## monoclinic ZnWO4
PET-OMAD-S+D3(BJ) (machine-learned potential) results
average volume per atom: 11 A^3/atom
measured: volume 11.03 Å³/atom (diffraction)

## α-Si3N4
r2SCAN+D4 results
average volume per atom: 10 A^3/atom
measured: volume 10.49 Å³/atom (diffraction)

## ordered Mg0.25Cd0.75Se (P3m1, no. 156)
MACE-MPA-0 (machine-learned potential) results
average volume per atom: 30 A^3/atom

## TaWCo6 (P4/mmm, no. 123), (001) biaxial strain, ε = -2.4%
GGA-PBEsol results
average volume per atom: 11 A^3/atom

## ordered Zr0.25Ti0.75Si0.5Ge0.5 (Pm, no. 6), (001) biaxial strain, ε = -1%
GGA-PBEsol results
average volume per atom: 16 A^3/atom

## ordered Hf0.75Zr0.25C (Cmmm, no. 65), uniaxial [100] strain of -1.5%
PET-MAD-S 1.6 (machine-learned potential) results
average volume per atom: 13 A^3/atom

## Na2PbSnO4 (P-6m2, no. 187)
SevenNet-l3i5 (machine-learned potential) results
average volume per atom: 16 A^3/atom

## Ba2ZnGeO5 (Pmm2, no. 25)
r²SCAN results
average volume per atom: 16 A^3/atom

## Ta3Nb4N7 (I4/mmm, no. 139), I4/mmm ordered phase, 57% dissimilar pairs
GGA-PBE results
average volume per atom: 11 A^3/atom

## ordered Sn0.5Ge0.5S0.5Te0.5 (Cm, no. 8), uniaxial [010] strain of -3%
GGA-PBEsol results
remark: doubtful: this method may have relaxed the cell to another structure than the given one
average volume per atom: 25 A^3/atom

## PbGeO2 (Cm, no. 8)
rev-vdW-DF2 results
average volume per atom: 18 A^3/atom

## CuBaH3 (Pm-3m, no. 221)
GGA-PBE results
average volume per atom: 12 A^3/atom

## GaB3N2P2 (Imm2, no. 44), (010) biaxial strain, ε = -0.8%
PBE+D3(BJ) results
average volume per atom: 14 A^3/atom

## PbSnO2 (Cmc21), at 3 GPa
r2SCAN+rVV10 results
average volume per atom: 17 A^3/atom

## ZrSSe (P-6m2, no. 187)
PBE+D3(BJ) results
average volume per atom: 23 A^3/atom

## B2NAs (P-6m2, no. 187)
r2SCAN+rVV10 results
average volume per atom: 15 A^3/atom